Computed values

Calculations on Ta$_{2}$AsP (#25) (4 + 4 superlattice) with PET-OMat-S (machine-learned potential) yield a mean atomic volume of 16.8 Å³/atom.

Calculations on B2 RuV (#221) with DFT-LDA yield a mean atomic volume of 12.8 Å³/atom. Experimentally, it has a volume of 13.37 Å³/atom (diffraction).

Calculations on GeIBr (#156) (1 + 1 superlattice) with rev-vdW-DF2 yield a mean atomic volume of 32.5 Å³/atom.

Calculations on CoRhPt4 (Cmme) (2 + 2 superlattice) with DFT (PBEsol) yield a mean atomic volume of 14.1 Å³/atom.

With HSE06 hybrid DFT, we obtain for Al$_{2}$Co$_{2}$Ir$_{2}$FeHf (#115) a mean atomic volume of 13.9 Å³/atom.

Calculations on CuAgP2N4 (P2221) (2 + 2 superlattice) with r2SCAN meta-GGA yield a mean atomic volume of 10.3 Å³/atom.

Calculations on Pd2B (I4/mcm) with r²SCAN+rVV10 yield a mean atomic volume of 11.6 Å³/atom. In experiments on Pd2B (Pnnm), the volume is 12.47 Å³/atom (diffraction).

Calculations on ZrPd2Ga (P63/mmc) with PET-OMAD-S (machine-learned potential) yield a mean atomic volume of 16.7 Å³/atom.

Calculations on AlCoRuTa (#216) with r2SCAN meta-GGA yield a mean atomic volume of 14.0 Å³/atom.

With DFT (PBEsol), we obtain for Pt2B (Pnnm) a mean atomic volume of 12.9 Å³/atom.

With SevenNet-0 (machine-learned potential), we obtain for TiPd2 (I4/mmm) a mean atomic volume of 15.6 Å³/atom.

With EAM (force field), we obtain for Ag2CuNi (Cmmm) (1 + 1 superlattice) a mean atomic volume of 14.7 Å³/atom.

With r2SCAN meta-GGA, we obtain for ZrHfPb$_{2}$O$_{6}$ (#38) (2 + 2 superlattice) a mean atomic volume of 14.4 Å³/atom.

Calculations on Lu$_{4}$Sb$_{2}$BiAs (#166) (2 + 2 superlattice) with DFT (PBEsol) yield a mean atomic volume of 26.1 Å³/atom.

With MACE-MPA-0 (machine-learned potential), we obtain for Co (#225) a mean atomic volume of 10.9 Å³/atom. Experimentally, Co (Fm-3m) has a volume of 11.13 Å³/atom (diffraction).

With MACE-MPA-0 (machine-learned potential), we obtain for InAgSeS (#6) (1 + 1 superlattice) a mean atomic volume of 27.4 Å³/atom.

Calculations on Mg5Y (Cmmm) with r2SCAN meta-GGA yield a mean atomic volume of 24.3 Å³/atom.

Calculations on CaLaCu2Ge4 (Amm2) with PET-OMat-S (machine-learned potential) yield a mean atomic volume of 20.1 Å³/atom.

Calculations on Cu$_{2}$EuBaSe$_{2}$F$_{2}$ (#99) (1 + 1 superlattice) with DFT (PBEsol) yield a mean atomic volume of 18.2 Å³/atom.

Calculations on InAlMn$_{2}$ (#123) with rVV10 yield a mean atomic volume of 15.3 Å³/atom.

With r2SCAN meta-GGA, we obtain for CuRuAl2 (P4/mmm) (2 + 2 superlattice) a mean atomic volume of 13.2 Å³/atom.

Calculations on FeCoYSi$_{2}$ (#119) with r2SCAN meta-GGA yield a mean atomic volume of 14.6 Å³/atom.

With DFT (PBEsol), we obtain for IrNbSi (#62) a mean atomic volume of 14.6 Å³/atom. As measured, it has a volume of 14.76 Å³/atom (diffraction).

Calculations on TlInSb4 (P6/mmm) (1 + 1 superlattice) with r2SCAN meta-GGA yield a mean atomic volume of 29.4 Å³/atom.